Simulation summary

tetragonal nickel monoboride (NiB) (I4$_1$/amd, #141)
functional: PBEsol
volume: 7.9 Å³ per atom
measured: NiB (Cmcm): volume = 8.02 Å³/atom (diffraction)

hexagonal TiCoGe (P$\bar{6}$2m, #189), +3.6% biaxial strain in the (0001) plane
functional: LDA
volume: 13.2 Å³ per atom

Ta4Pt (Fmmm)
functional: r2SCAN
volume: 17.4 Å³ per atom

hexagonal TaZrC$_2$ (P$\bar{6}$, #174)
functional: PBEsol
volume: 13.1 Å³ per atom

SrRu2SiP (I4mm)
functional: MS1
volume: 18.0 Å³ per atom

CaPd3Au2 (P6/mmm)
functional: r2SCAN
volume: 18.9 Å³ per atom

monoclinic LuPd$_2$Ag (C2/m, #12)
functional: HSE12s
volume: 17.6 Å³ per atom

BaZnO2 (Cmcm), -1.5% biaxial strain in the (001) plane
functional: PET-OMAD-S (machine-learned potential)
volume: 15.0 Å³ per atom
measured: unstrained BaZnO2 (P3121): volume = 16.84 Å³/atom (diffraction)